Simulation summary

Compound	Space group	Case	Method	Remark	Result	expt.
trigonal ordered MoS₀.₄Se₀.₈Te₀.₈	P3m1	-	DFT-HSE06	-	calculated energy gap 0.0 eV	-
orthorhombic RhCo₂Ni	Pmm2	(001) biaxial strain, ε∥ = +1.5%, ε⊥ = 0	DFT (LDA)	-	magnetization M 1.1 Bohr magnetons per atom	-
tetragonal ZrIr₂Co	P4/mmm	-	DFT-HSE06	-	mean atomic volume 14 Å^3/atom	-
hexagonal ordered CuIn₀.₅Ga₀.₅O₂	P-6m2	-	DFT-r2SCAN	-	mean atomic volume 12 Å^3/atom	-
Y2Cu2Cd	Immm	-	DFT-r2SCAN	-	calculated energy gap 0.0 eV	-
Ga4As3Sb	P-43m	-	DFT-r2SCAN	-	mean atomic volume 24 Å^3/atom	-
PdSn4	Ccce	-	MS1	-	mean atomic volume 24 Å^3/atom	volume = 23.55 Å³/atom (diffraction)
monoclinic TiPt₄Te₁₀	C2/m	under 3 GPa	rev-vdW-DF2	-	calculated energy gap 0.0 eV	-
CdMnSSe	Pmm2	-	PBE0	-	calculated energy gap 2.2 eV	-
Na3Ba3As2Bi	P-62m	at 4.5 GPa	MACE-MPA-0+D3(BJ) (machine-learned potential)	-	mean atomic volume 28 Å^3/atom	-
Ba3HfZr2As6	C2/m	on the lattice of Ba3HfZr2P6	DFT-r2SCAN	-	electronic density of states near the Fermi level (within about 0.4 eV) 0.165 states/eV per atom; isotropic shear modulus μ (Hill approximation) 47.41 GPa; E_VRH 121.4 GPa; isotropic Poisson ratio (VRH) 0.280; vL (polycrystal) 4.776 km s⁻¹; isotropic aggregate VS 2.639 km s⁻¹	-
tetragonal FePt₂Ag	P4/mmm	-	N12	-	magnetization M 0.8 Bohr magnetons per atom	-
monoclinic Ga₂S₃ (digallium trisulfide)	Cm	-	DFT-r2SCAN	-	mean atomic volume 24 Å^3/atom	Ga2S3 (Cc): volume = 21.34 Å³/atom (294 K, diffraction)
antiperovskite Ca₃SnO	Pm-3m	under 1 GPa	DFT-r2SCAN	-	mean atomic volume 22 Å^3/atom	Ca3SnO (Pm-3m) at ambient pressure: volume = 22.59 Å³/atom (diffraction)
tetragonal Ca₂NiGa₃Al₄	P-4m2	-	DFT-PBEsol	-	lowest zone-centre optic mode frequency (negative when imaginary) 17.30 cm^-1	-
tetragonal BaCdPt	P4/nmm	-	SOGGA	without LO-TO splitting	top zone-centre optical mode 135 cm^-1	-